orthorhombic CdCsDySe$_{3}$ [No. 63] / vdW-DF-cx / V/N 30.5 Å³ per atom; vs experiment: volume 31.00 Å³/atom (153 K, diffraction)
orthorhombic potassium ferrite [No. 61] / B3LYP / V/N 16.2 Å³ per atom; vs experiment: volume 15.55 Å³/atom (diffraction)
CrBr3 [R-3] / HSE06 / V/N 31.2 Å³ per atom; vs experiment: volume 25.74 Å³/atom (diffraction)
tetragonal sodium thiophosphate [No. 114] / r2SCAN0 / V/N 21.2 Å³ per atom; vs experiment: volume 21.44 Å³/atom (300 K, diffraction)
chalcopyrite zinc silicon phosphide [No. 122] / r2SCAN+rVV10 / V/N 18.8 Å³ per atom
C14 Laves phase Fe$_{2}$Nb [No. 194] / B3LYP / V/N 14.5 Å³ per atom
body-centered cubic molybdenum / r2SCANh / V/N 15.6 Å³ per atom; vs experiment: volume 15.59 Å³/atom (diffraction)
parawollastonite-type cadmium metasilicate / B3LYP / V/N 13.2 Å³ per atom; vs experiment: volume 12.62 Å³/atom (293 K, diffraction)
tetragonal Mn$_{3}$O$_{8}$Ta$_{2}$ [No. 88] / r2SCAN+D4 / V/N 11.8 Å³ per atom; vs experiment: volume 11.81 Å³/atom (100 K, diffraction)
orthorhombic BaO$_{8}$SeV$_{2}$ [No. 62] / vdW-DF2 / V/N 15.2 Å³ per atom; vs experiment: volume 14.02 Å³/atom (296 K, diffraction)
alpha-quartz germanium oxide / LAK / V/N 13.8 Å³ per atom; vs experiment: volume 13.53 Å³/atom (diffraction)
ferroelectric LN [No. 161] / RPBE / V/N 11.3 Å³ per atom; vs experiment: volume 10.62 Å³/atom (diffraction)
tetragonal Nd$_{10}$OSe$_{14}$ [No. 142] / optB88-vdW / V/N 25.8 Å³ per atom; vs experiment: volume 25.10 Å³/atom (293 K, diffraction)
double perovskite AgBr$_{6}$Cs$_{2}$Tl / LAK / V/N 36.0 Å³ per atom
bismuthinite (bismuth trisulfide) / BLYP (remark: it relaxed far from the starting structure) / V/N 32.8 Å³ per atom; vs experiment: volume 25.35 Å³/atom (diffraction)
monoclinic Al$_{4}$BaSe$_{7}$ [No. 7] / RPBE / V/N 29.1 Å³ per atom; vs experiment: volume 25.32 Å³/atom (93 K, diffraction)
α-SnSe [Pnma] / r2SCANh / V/N 28.4 Å³ per atom; vs experiment: SnSe (Fm-3m): volume 27.27 Å³/atom (diffraction)
cubic silicon pyrophosphate [No. 205] / rev-vdW-DF2 / V/N 11.3 Å³ per atom; vs experiment: SiP2O7 (P21/c): volume 10.88 Å³/atom (diffraction)
Cs2SnI6 [Fm-3m] / r2SCAN+D4 / V/N 44.8 Å³ per atom; vs experiment: volume 43.67 Å³/atom (293 K, diffraction)
orthorhombic indium(I) iodide [No. 63] / r2SCANh / V/N 38.0 Å³ per atom; vs experiment: volume 37.35 Å³/atom (diffraction)
monoclinic chromium trichloride / optB88-vdW / V/N 22.4 Å³ per atom; vs experiment: CrCl3 (P3212): volume 22.60 Å³/atom (diffraction)
MoI2 [Cmce] / PBEsol / V/N 35.5 Å³ per atom; vs experiment: volume 34.64 Å³/atom (diffraction)
EuOs4Sb12 [Im-3] / BLYP / V/N 26.3 Å³ per atom
chalcopyrite CdSnP2 [I-42d] / rev-vdW-DF2 / V/N 25.7 Å³ per atom
α-NbO2 [I41/a] / PBE0 / V/N 11.6 Å³ per atom; vs experiment: volume 11.72 Å³/atom (diffraction)
Zn2MoO4(SeO3) [P21] / HSE06+D3 (remark: D3 may have made this false) / V/N 13.6 Å³ per atom; vs experiment: volume 13.87 Å³/atom (293 K, diffraction)
L12 trinickel silicide / revPBE+D3 / V/N 10.2 Å³ per atom
monoclinic Bi$_{4}$Pb$_{7}$Se$_{13}$ [No. 12] / optB86b-vdW / V/N 29.4 Å³ per atom; vs experiment: volume 28.80 Å³/atom (300 K, diffraction)
dwornikite (NiSO$_{4}$·H$_{2}$O) / r2SCAN0 / V/N 9.4 Å³ per atom; vs experiment: volume 9.52 Å³/atom (273 K, diffraction)
CdCl2-type manganese dichloride / MACE-MPA-0 (a learned potential that was trained on PBE), at its own relaxed structure and not DFT's / V/N 29.5 Å³ per atom
trigonal cesium nitrate / r2SCANh / V/N 17.5 Å³ per atom; vs experiment: volume 17.70 Å³/atom (diffraction)
Li3N [P6/mmm] / PET-MAD (a learned potential that was trained on r2SCAN), at its own relaxed structure and not DFT's / V/N 10.9 Å³ per atom; vs experiment: volume 11.36 Å³/atom (diffraction)